DFT results

In (space group Im-3m); DFT-PBE; DOS near EF (about ±0.2 eV): 0.467 states/eV per atom; average band velocity magnitude at EF: 15.08 10⁵ m/s
AlInGaAs3 (space group P1); PET-OMat-S+D3(BJ) (machine-learned potential); GH: 32.67 GPa; Hill-averaged Young's modulus: 83.71 GPa; maximum zone-centre phonon frequency ω_max of the modelled cell: 352.9 cm^-1; E_mix (ref. In2GaAs3 and Al2GaAs3, both Cc): 2.805 meV atom⁻¹; νH: 0.281; estimated Vickers hardness (empirical correlation): 4.932 GPa
R8 Sn(11-20) slab, H-passivated thin film, t = 7.0 Å; RPBE+D3; ionization potential: 4.5 eV
InSb, thin (110)-oriented layer, ~9 Å thick, outermost Sb replaced by P; DFT-PBE; calculated smallest direct gap: 0.453 eV
cubic N4Si3; hybrid DFT (HSE06); calculated widest DOS gap near the Fermi level EF: 4.750 eV; calculated HOMO-LUMO gap: 4.750 eV [experiment: band gap 4.85 eV (powder, soft X-ray emission and absorption)]
Au3CuIn2 (space group P4mm), (110) surface, 7.5 Å film; WC (remark: doubtful: it includes the strain energy of another functional's geometry); surface energy per unit area: 0.8 J/m^2
MgZnBiSbN4 (space group I-4m2); revPBE (remark: doubtful: the cell and its end members may not have kept one structure); E_mix (ref. Mg2BiSbN4 and Zn2BiSbN4, both I-4m2): -3.316 meV atom⁻¹
rhombohedral NaNbO3(11-20) slab (space group R3c), 11.0 Å slab; DFT-PBEsol; mean nearest-neighbor separation: 1.973 angstrom; separation of the film's two opposite outermost atomic planes: 10.26 angstrom; separation of the closest pair of atoms: 1.784 angstrom